First-principles data

Q: What does DFT-PBE give for orthorhombic GeSi8C in Imm2, orthorhombic (remark: without LO-TO splitting)?
A: The top optical phonon is 546 cm⁻¹.

Task: estimate the PET-OMat-S (machine-learned potential) result for orthorhombic TiPdGe2 in Pmn2_1, orthorhombic (remark: without LO-TO splitting).
Answer: top optical phonon 256 cm⁻¹

Task: estimate the DFT-r2SCAN result for tetragonal LiCaSb in P4/nmm, tetragonal (remark: without LO-TO splitting).
Answer: top optical phonon 375 cm⁻¹

Q: What does PET-OMat-S+D3(BJ) (machine-learned potential) give for rhombohedral Bi2S3 in R-3m, rhombohedral (remark: without LO-TO splitting)?
A: The top optical phonon is 262 cm⁻¹.

Task: estimate the PET-OMat-S (machine-learned potential) result for HfTiN2 in P-3m1 (remark: without LO-TO splitting).
Answer: top optical phonon 507 cm⁻¹

Task: estimate the PBE+D3(BJ) result for monoclinic AsPS3 in C2/m, monoclinic (cell parameters taken from AsPSe3) (remark: without LO-TO splitting).
Answer: top optical phonon 440 cm⁻¹

Q: What does DFT-PBE give for rhombohedral Ba2LaTaO6 in R-3, rhombohedral (+4.5% biaxial strain parallel to (0001), zero out-of-plane strain) (remark: without LO-TO splitting)?
A: The top optical phonon is 679 cm⁻¹.

Q: What does DFT-PBE give for tetragonal K2TaNbO6 in P4/mmm, tetragonal (remark: without LO-TO splitting)?
A: The top optical phonon is 834 cm⁻¹.

Q: What does PET-OMat-S (machine-learned potential) give for tetragonal SrMn2Si2 in P4mm, tetragonal (remark: without LO-TO splitting)?
A: The top optical phonon is 379 cm⁻¹.

Task: estimate the SevenNet-0 (machine-learned potential) result for trigonal MoRhNi2 in P3m1, trigonal (remark: without LO-TO splitting).
Answer: top optical phonon 250 cm⁻¹

Q: What does MACE-MPA-0 (machine-learned potential) give for α-Sn (at a pressure of 1.5 GPa) (remark: without LO-TO splitting)?
A: The top optical phonon is 163 cm⁻¹.
Measurements on Sn (diamond cubic (alpha-Sn), Fd-3m) find a highest zone-centre phonon of 198 cm⁻¹ (film, 300 K, Raman spectroscopy).

Task: estimate the DFT-PBEsol result for tetragonal TiO2 in P4_2/nmc, tetragonal (remark: without LO-TO splitting).
Answer: top optical phonon 674 cm⁻¹
Experiment gives TiO2 (rutile, P42/mnm) a highest zone-centre phonon of 826 cm⁻¹ (B2g, highest Raman-active mode).

Task: estimate the PET-MAD-S 1.6 (machine-learned potential) result for cubic Cu2O in Pn-3m, cubic (under uniaxial strain of +1.5% in the [111] direction) (remark: without LO-TO splitting).
Answer: top optical phonon 663 cm⁻¹
When unstrained Cu2O (cuprite, Pn-3m) is measured, the highest zone-centre phonon is 605 cm⁻¹ (single crystal, infrared reflectance with Kramers-Kronig transformation).

Q: What does DFT (LDA) give for cubic CaF2 (biaxial ε∥ = +0.5%, (111) plane) (remark: without LO-TO splitting)?
A: The top optical phonon is 337 cm⁻¹.
As measured, unstrained CaF2 (fluorite, Fm-3m) has a highest zone-centre phonon of 320 cm⁻¹ (Raman spectroscopy).

Q: What does SevenNet-l3i5 (machine-learned potential) give for orthorhombic ordered CdS0.25Te0.75 in Pmm2, orthorhombic (remark: without LO-TO splitting)?
A: The top optical phonon is 229 cm⁻¹.

Task: estimate the PET-OMat-S (machine-learned potential) result for CoPtAl2 in P4/mmm (remark: without LO-TO splitting).
Answer: top optical phonon 406 cm⁻¹